{"formula": "sodium yttrium sulfide (NaYS2)", "sg": "#166", "case": "neutral S self-interstitial, 28-atom cell", "xc": "GGA-PBEsol", "theoretical largest spacing between adjacent energy levels near the Fermi level [eV]": 2.053, "theoretical highest occupied to lowest unoccupied eigenvalue gap [eV]": 2.053, "experiment": "NaYS2 (R-3m): band gap = 4.01 eV (doped, band edge in photoluminescence excitation)"}
{"formula": "BN", "sg": "#187", "case": "atomically thin sheet, 1 layer", "xc": "DFT-LDA", "conduction band minimum below the vacuum level [eV]": 1.5, "experiment": "BN (cubic, F-43m): electron affinity = -0.3 eV"}
{"formula": "ZrTiGeSi3", "sg": "#5", "xc": "GGA-PBE", "unit-cell parameter a [angstrom]": 5.027, "unit-cell parameter b [angstrom]": 8.598, "c [angstrom]": 5.086, "density [g/cc]": 5.139, "average distance from each atom to its closest neighbor [angstrom]": 2.629, "angle between the a and c axes of the conventional cell [deg]": 119.5}
{"formula": "magnesium cadmium selenide (MgCdSe2)", "sg": "#31", "case": "(010) face, 8.5 Å film", "xc": "PET-OMat-S (machine-learned potential)", "specific surface energy [J m⁻²]": 0.3}
{"formula": "tin germanide (SnGe3)", "sg": "#156", "xc": "GGA-PBEsol", "electronic DOS in a window of about ±0.2 eV centered on the Fermi energy [states/eV per atom]": 0.090}
{"formula": "InN", "case": "(110) film, about 11 Å thick, with Ga for the outermost In", "xc": "HSE06@PBE", "theoretical bandgap energy [eV]": 0.9}
{"formula": "titanium tantalum niobium carbide (TiTaNbC3)", "sg": "#44", "case": "neutral Nb-on-Ti antisite, 30-atom cell", "xc": "vdW-DF-cx", "electronic DOS in a window of about ±0.4 eV centered on the Fermi energy [states/eV per atom]": 0.317}
{"formula": "cubic CdTe", "sg": "#216", "case": "neutral Cd-site vacancy, 32-atom cell", "xc": "WC", "remark": "doubtful: the moment doesn't fit the electron count, so bands are partly filled on this k-mesh", "net spin magnetization integrated over the cell [μB]": 0.841, "maximum local spin moment [μB]": 0.090}